Computed values

Q: What does GGA-PBE give for hexagonal Sr₂Pd₅Cd₅ in No. 187 (+2.4% biaxial strain parallel to (0001))?
A: The lattice constant a is 5.887 angstrom, the c-axis lattice parameter is 9.078 angstrom, the density is 7.737 g/cm3, the mean nearest-neighbor separation is 2.888 angstrom, the shortest Pd–neighbor distance in the first coordination shell is 2.755 angstrom and the longest Pd–neighbour distance in the first coordination sphere is 3.059 angstrom.

Q: What does GGA-PBE give for tetragonal aluminum niobate (AlNbO₄) in No. 115 (6 GPa)?
A: The lattice constant a is 3.376 angstrom, the c-axis lattice parameter is 5.116 angstrom, the density is 5.236 g/cm3, the mean nearest-neighbor separation is 1.900 angstrom, the shortest Al–neighbor distance in the first coordination shell is 1.898 angstrom and the longest Al–neighbour distance in the first coordination sphere is 1.898 angstrom.

Task: estimate the GGA-PBE result for trigonal WMo₃N₄ in No. 164 (-2% biaxial strain parallel to (0001)).
Answer: lattice constant a 2.800 angstrom, c-axis lattice parameter 11.59 angstrom, density 11.13 g/cm3, mean nearest-neighbor separation 2.154 angstrom, shortest N–neighbor distance in the first coordination shell 2.133 angstrom and longest N–neighbour distance in the first coordination sphere 2.203 angstrom

Task: estimate the r²SCAN result for hexagonal TaNb₄VN₆ in No. 174 (+2% uniaxial strain parallel to [11̄00]).
Answer: lattice constant a 5.247 angstrom, c-axis lattice parameter 5.716 angstrom, density 8.495 g/cm3, mean nearest-neighbor separation 2.075 angstrom, shortest Nb–neighbor distance in the first coordination shell 2.033 angstrom and longest Nb–neighbour distance in the first coordination sphere 2.161 angstrom

Q: What does r²SCAN give for monoclinic Ir₂Ni₆GeSi₇ in No. 6?
A: The lattice constant a is 5.197 angstrom, the lattice constant b is 3.413 angstrom, the c-axis lattice parameter is 11.52 angstrom, the density is 8.172 g/cm3, the mean nearest-neighbor separation is 2.311 angstrom and the angle β between the conventional lattice vectors a and c is 90.19 degrees.

Task: estimate the GGA-PBE result for orthorhombic CdHgSe₂ in No. 31.
Answer: lattice constant a 4.405 angstrom, lattice constant b 7.621 angstrom, c-axis lattice parameter 7.207 angstrom, density 6.464 g/cm3 and mean nearest-neighbor separation 2.692 angstrom

Q: What does rev-vdW-DF2 give for trigonal Nb₂S₃Se in No. 156?
A: The lattice constant a is 3.355 angstrom, the c-axis lattice parameter is 12.35 angstrom, the density is 4.980 g/cm3 and the mean nearest-neighbor separation is 2.498 angstrom.

Task: estimate the GGA-PBEsol result for beta-Fe₂PO₅.
Answer: lattice constant a 5.335 angstrom, c-axis lattice parameter 12.44 angstrom, density 4.177 g/cm3, mean nearest-neighbor separation 1.730 angstrom, shortest P–neighbor distance in the first coordination shell 1.539 angstrom and longest P–neighbour distance in the first coordination sphere 1.539 angstrom
As measured, it has a = 5.336, c = 12.457 Å (β). As measured, Fe2PO5 (α, Pnma) has a density of 4.039 g/cm³ (single crystal).

Task: estimate the PBE+D3(BJ) result for trigonal W₂SSe₃ in No. 156 (+1.5% biaxial strain parallel to (0001)).
Answer: lattice constant a 3.296 angstrom, c-axis lattice parameter 12.55 angstrom, density 8.949 g/cm3, mean nearest-neighbor separation 2.504 angstrom, shortest S–neighbor distance in the first coordination shell 2.431 angstrom and longest S–neighbour distance in the first coordination sphere 2.431 angstrom

Q: What does GGA-PBE give for fcc nickel (moments aligned ferromagnetically)?
A: The lattice constant a is 3.518 angstrom, the density is 8.955 g/cm3 and the mean nearest-neighbor separation is 2.487 angstrom.
In the lab, Ni (cubic, Fm-3m) shows a = 3.52 Å (300 K). In the lab, Ni (fcc, Fm-3m) shows a density of 8.91 g/cm³ (298 K).

Q: What does GGA-PBE give for Sc3AlB2N6 in Cm?
A: The lattice constant a is 14.23 angstrom, the lattice constant b is 2.931 angstrom, the c-axis lattice parameter is 8.276 angstrom, the density is 2.921 g/cm3, the mean nearest-neighbor separation is 1.718 angstrom and the angle β between the conventional lattice vectors a and c is 118.2 degrees.

Task: estimate the DFT-LDA result for β-Li3N in P63/mmc.
Answer: lattice constant a 3.458 angstrom, c-axis lattice parameter 6.160 angstrom, density 1.813 g/cm3, mean nearest-neighbor separation 2.007 angstrom, shortest Li–neighbor distance in the first coordination shell 1.996 angstrom and longest Li–neighbour distance in the first coordination sphere 2.261 angstrom
In experiments on it, a = 3.552, c = 6.31 Å (experimental value quoted from Beister et al. 1988). In experiments on Li3N (P6/mmm), the density is 1.27 g/cm³.